antimony trisulfide [C2/m] by PBE+D3(BJ) → volume 23.8 Å³/atom; vs measured: Sb2S3 (Pnma): volume = 24.30 Å³/atom (diffraction)
MoWS<sub>2</sub>Te<sub>2</sub> [Cm], 2D slab, 2 layers thick by HSE06@PBE → electron affinity 3.71 eV
aluminum antimonide [I-4m2], (001) biaxial strain, ε<sub>∥</sub> = -1.5% by DFT (LDA) → lattice constant a 4.269 Å
Ti<sub>4</sub>CN<sub>3</sub> [Cmmm], neutral C on the N site (C<sub>N</sub>) (site 1 of 2), 32-atom host supercell, chemical potentials taken from the elemental phases by DFT-PBE → defect formation energy 1.58 eV
PdPtGe<sub>2</sub> [Pmc2<sub>1</sub>], (010) slab, 6.1 Å slab by DFT-PBEsol → work function 4.83 eV
Zn<sub>3</sub>SeTe<sub>2</sub> [P3m1], (11-20) slab, 4.3 Å slab by DFT-r2SCAN → surface energy 0.26 J/m2
C54 TiGe2 [Fddd], (010) surface, 6.5 Å film by DFT-PBE → work function 4.55 eV
PtZrSi [Pnma], (010) slab, 7.8 Å slab by MACE-MPA-0 (machine-learned potential) → surface energy 2.11 J/m2
β-cristobalite silica [I-42d], neutral O vacancy (V<sub>O</sub>), O-rich limit, 24-atom supercell by DFT-PBEsol → defect formation energy 5.19 eV
FeLa<sub>3</sub>O<sub>6</sub> [R3] by DFT-HSE06 → calculated widest gap near the Fermi level 3.734 eV, calculated gap between filled and empty levels 3.734 eV, largest spin moment on one atom 4.205 μB
WMoTe4 [P21/m], Bi substituting for Te (site 3 of 4), 1 in 16 by r²SCAN+rVV10 (remark: doubtful: it includes the strain energy of another functional's geometry) → substitution energy 1.14 eV
theta-alumina by MS2 (remark: doubtful: it includes the strain energy of another functional's geometry) → energy of formation -3.23 eV/atom; vs measured: Al2O3 (phase not stated): formation enthalpy = -1676 kJ/mol (298.15 K)
carbon dioxide [P3<sub>1</sub>21], (0001) slab, 6.1 Å slab by PBE0@PBE → electron affinity 2.89 eV
MoW<sub>3</sub>Si<sub>8</sub> [Cmmm], (010) slab, 3.9 Å slab by DFT-PBEsol → surface energy 2.66 J/m2
CuIn<sub>2</sub> [Fm-3m], neutral In vacancy (V<sub>In</sub>), 24-atom supercell by PW91 → density of states within about 0.4 eV of the Fermi level 0.392 states/eV per atom
Y3Sc2Al2N7 [R3m], S substituting for N (site 2 of 7), 1 in 21 by DFT-PBE (remark: doubtful) → net spin moment of the cell 0.333 μB, largest spin moment on one atom 0.025 μB
GaInAs<sub>2</sub> [P3m1], (11-20) slab, 6.2 Å slab by DFT-PBEsol → calculated smallest direct gap 1.239 eV; vs measured: bulk Ga0.5In0.5As (alloy, F-43m): band gap = 0.81 eV
NiRuSi<sub>4</sub> [P4/mmm], (101) slab, 9.5 Å slab by DFT-PBEsol → work function 5.03 eV
Cu2STe [P4mm], sheet, 1 layer by DFT (LDA) → cleavage energy 0.67 J/m2
Ni<sub>2</sub>Co<sub>3</sub>Ru [Pmmm] by PET-OMat-S (machine-learned potential) (remark: without LO-TO splitting) → top optical phonon 247 cm-1
FeSi [P63/mmc], (10-10) surface, 4.8 Å film by DFT-PBE → surface energy 1.58 J/m2
In<sub>3</sub>AlS<sub>6</sub> [R3] by DFT-PBEsol → bulk modulus 84 GPa
SnCdPbTe<sub>3</sub> [P3m1], (11-20) slab, 8.8 Å slab by DFT-PBEsol → surface energy 0.27 J/m2
Si<sub>2</sub>CGe [P-4m2], neutral Si on the Ge site (Si<sub>Ge</sub>), 32-atom supercell, -1% in-plane biaxial strain, (001)-oriented in the ordered crystal's frame, pure-element reservoirs by DFT-PBE → defect formation energy -0.25 eV